Calculated properties

According to PBEsol, Mg1 O8 Ti4 [R-3m, No. 166] has an a-axis length of 5.956 Å, a cell length c of 14.07 Å, a ρ$_{calc}$ of 3.961 g/cm3 and a mean nearest-neighbour distance of 1.995 Å.
According to PET-OMat-S (machine-learned potential), cubic double perovskite Ba$_{2}$BiTaO$_{6}$ (-1% [001] uniaxial strain) has an elastic strain energy of 1.155 meV/atom and a uniaxial stress (tension positive) of -2.308 GPa.
At the r2SCAN level, Ag3 Li1 [Pm-3m, No. 221] (remark: doubtful) shows a N(E) within ~0.2 eV of E$_{F}$ of 0.323 states/eV per atom and an avg. Fermi velocity v$_{F}$ of 10.10 10⁵ m/s.
At the PBEsol level, delafossite CuYO$_{2}$ [R-3m, No. 166] (shear strain of +2.25% between the [0001] and [1-100] directions) shows a mean nearest-neighbour distance of 1.922 Å, a minimum first-shell distance around Y of 2.268 Å and a longest Y–X distance (X = first-shell neighbor) of 2.268 Å.
According to HSE06, boron nitride [P6$_{3}$/mmc, No. 194] has a calculated electronic band gap of 2.64 eV. In experiments on BN (phase not stated), the band gap is 6.0 eV.
According to PBE, ordered Mg$_{0.5}$Zn$_{0.5}$O [R-3m, No. 166] (+4.5% [0001] uniaxial strain) has a calculated direct band gap of 2.380 eV. When Mg0.5Zn0.5O (alloy, P63mc) is measured, the band gap is 4.5 eV (film).
At the PBE level, Ge1 Pb2 [I-4m2, No. 119] shows a bulk modulus B of 31 GPa.
At the PBE level, Co2 Ni1 Pt1 [Cmmm, No. 65] shows a magnetic moment per atom of 1.12 Bohr magnetons per atom.
According to PET-OMAD-S (machine-learned potential), Ge3Si3N8 [Pm] (+1.6% biaxial strain in the (001) plane) has an atomic volume of 11.6 A^3/atom.
According to r2SCAN, C1 In1 Sn1 V1 [P3m1, No. 156] (at a pressure of 2 GPa) has a magnetic moment per atom of 0.42 Bohr magnetons per atom.
At the HSE06@PBE level, Hf1 O2 Pb1 S1 [Pmm2, No. 25] (at a pressure of 16 GPa) shows a calculated electronic band gap of 1.66 eV.
At the PBEsol level, Ba1 Ca1 O4 V1 [I4mm, No. 107] (+3% (100) biaxial strain, out-of-plane dimension fixed) shows a spin polarization near the Fermi level of 84.93 %, a maximum spin magnetic moment on a single atom of 0.693 μB and a mean in-plane normal stress in the tension-positive convention of 5.758 GPa.
According to RPBE, Ag1 Bi2 In1 [Immm, No. 71] has a N(E) within ~0.2 eV of E$_{F}$ of 0.481 states/eV per atom and an avg. Fermi velocity v$_{F}$ of 8.135 10⁵ m/s.
According to HSE06@PBE, KNaH2S2 [Pm] (-1.5% biaxial strain in the (001) plane) has a calculated electronic band gap of 3.92 eV.
According to GW (G₀W₀@PBEsol), wurtzite AlAs [P63mc] (+3% shear strain between [0001] and [11-20]) has a calculated direct band gap of 2.472 eV. Experiment gives unstrained AlAs (F-43m) a smallest direct gap of 3.13 eV (Gamma-Gamma).
At the r²SCAN+rVV10 level, NbSnS2Se2 [P3m1] (+1.6% biaxial strain in the (0001) plane) shows a N(E) within ~0.2 eV of E$_{F}$ of 0.429 states/eV per atom.
According to PBEsol, wolfram has a density of states at the Fermi level of 0.431 states/eV per atom.
According to r²SCAN+rVV10, elemental selenium [Pm-3m, No. 221] has a N(E) within ~0.2 eV of E$_{F}$ of 0.482 states/eV per atom and an avg. Fermi velocity v$_{F}$ of 16.15 10⁵ m/s.
According to PBEsol, ordered Sn$_{0.5}$Si$_{0.5}$C [P3m1, No. 156] has an electron band mass of 0.33 m_e.
According to PBE+D3(BJ), orthorhombic distrontium silicide [Pnma, No. 62] (+1.5% (010) biaxial strain, out-of-plane dimension fixed) has a calculated direct band gap of 0.349 eV.
At the PBE level, ordered Cs$_{0.5}$Rb$_{0.5}$I$_{4}$ [Pc, No. 7] shows an atomic volume of 52.0 A^3/atom.
At the PET-MAD-S 1.6 (machine-learned potential) level, Al1 I2 P2 Sb1 [P2/m, No. 10] (remark: doubtful: it relaxed to a cell whose proportions differ from the given one's by over 8%) shows a lowest zone-center optical phonon frequency (negative if imaginary) of -33.72 1/cm.
According to LDA, antiperovskite Ti$_{3}$AlN (+3% [110] uniaxial strain) has a uniaxial stress (tension positive) of 3.567 GPa.
At the SCC-DFTB (tight binding) level, metallic silver shows a N(E) within ~0.2 eV of E$_{F}$ of 0.338 states/eV per atom and an avg. Fermi velocity v$_{F}$ of 11.65 10⁵ m/s.